When Ba2UO10P2 in C2/m, no. 12 is calculated with DFT-HSE06, the calculated minimum direct band gap is 4.25 eV. As measured, In0.75Ga0.25As (alloy, F-43m) has a band gap of 0.57 eV (12 K, band-to-band photoluminescence peak). When luzonite-type In0.75Ga0.25As in P-43m, no. 215 is calculated with DFT-HSE06, the calculated minimum direct band gap is 0.58 eV. We ran DFT-HSE06 on In2CaP2 in P6_3/mmc, no. 194 and found that its calculated minimum direct band gap is 1.26 eV and its calculated SOC-corrected band gap is 1.12 eV. We ran DFT-HSE06 on In2ZnGeN4 in I-42m, no. 121 and found that its calculated minimum direct band gap is 1.54 eV. We ran DFT-r2SCAN on Bi2Si2O7 in C2/m, no. 12 and found that its calculated minimum direct band gap is 2.80 eV. When RhPSe in P213 is calculated with DFT-HSE06, the calculated minimum direct band gap is 2.11 eV and the calculated SOC-corrected band gap is 1.81 eV. Experimentally, SrS (Fm-3m) has a smallest direct gap of 4.83 eV (NaCl structure, 2 K, at X), a band gap of 4.3 eV (face-centred cubic) and a density of 3.7 g/cm³ (cubic, 288 K). When rock salt strontium sulfide is calculated with DFT-HSE06, the calculated minimum direct band gap is 3.99 eV, the calculated SOC-corrected band gap is 3.43 eV, the mass density is 3.61 g/cm^3 and the decomposition energy ΔE_d (compound minus competing phases) is -360 meV per atom. We ran DFT-HSE06 on SnHgCu2Te3Se in Cm, no. 8 and found that its calculated minimum direct band gap is 0.35 eV. When AlGeTe in R-3m is calculated with r²SCANh, the calculated minimum direct band gap is 1.37 eV, the calculated SOC-corrected band gap is 1.32 eV, the mass density is 4.35 g/cm^3 and the decomposition energy ΔE_d (compound minus competing phases) is -38 meV per atom. We ran DFT-HSE06 on CuGeAsS in R3m, no. 160 and found that its calculated minimum direct band gap is 0.34 eV, its mass density is 4.97 g/cm^3 and its decomposition energy ΔE_d (compound minus competing phases) is -32 meV per atom. We ran DFT-PBEsol on TcCaO3 in Pnma, no. 62 and found that its calculated minimum direct band gap is 0.55 eV. In the lab, Ga2O3 (C2/m) shows a smallest direct gap of 4.9 eV (β, ARPES). When monoclinic gallium(III) oxide is calculated with DFT-HSE06, the calculated minimum direct band gap is 4.20 eV. When tetragonal yttrium fluorosulfide is calculated with DFT-HSE06, the calculated minimum direct band gap is 2.28 eV and the calculated SOC-corrected band gap is 2.23 eV. We ran DFT-HSE06 on Pb4SeS3 in R-3m and found that its calculated minimum direct band gap is 0.78 eV and its calculated SOC-corrected band gap is 0.26 eV. When Ba3BO3As in P6_3/mmc, no. 194 is calculated with DFT-HSE06, the calculated minimum direct band gap is 2.46 eV. When WBiSrKO6 in P4_2/nnm, no. 134 is calculated with DFT-HSE06, the calculated minimum direct band gap is 2.82 eV. We ran DFT-HSE06 on ZnLa2O4 in Pnma, no. 62 and found that its calculated minimum direct band gap is 4.40 eV and its calculated SOC-corrected band gap is 4.36 eV. As measured, Cu3NbSe4 (P-43m) has a smallest direct gap of 2.45 eV (powder, optical absorption) and a band gap of 2.13 eV (optical). When copper niobium selenide in I-42m, no. 121 is calculated with DFT-HSE06, the calculated minimum direct band gap is 1.17 eV and the calculated SOC-corrected band gap is 0.88 eV. We ran DFT-HSE06 on ordered Mg0.75Zn0.25O in Pm-3m, no. 221 and found that its calculated minimum direct band gap is 5.29 eV. When MgAuF5 in P-1 is calculated with DFT-HSE06, the calculated minimum direct band gap is 4.52 eV. Experiment gives MgZn3O4 (alloy, P63mc) a band gap of 3.83 eV (film, optical absorption). We ran DFT-HSE06 on MgZn3O4 in P-43m and found that its calculated minimum direct band gap is 3.06 eV. When molybdenum oxytrifluoride in Imm2, no. 44 is calculated with HSE06+D3, the calculated minimum direct band gap is 2.89 eV, the calculated SOC-corrected band gap is 2.79 eV, the mass density is 4.20 g/cm^3 and the decomposition energy ΔE_d (compound minus competing phases) is 16 meV per atom. When CuGePS in R3m, no. 160 is calculated with DFT-HSE06, the calculated minimum direct band gap is 0.66 eV, the calculated SOC-corrected band gap is 0.65 eV, the mass density is 4.37 g/cm^3 and the decomposition energy ΔE_d (compound minus competing phases) is -14 meV per atom. We ran DFT-HSE06 on YBiO4 in P2/c and found that its calculated minimum direct band gap is 2.22 eV and its calculated SOC-corrected band gap is 2.20 eV.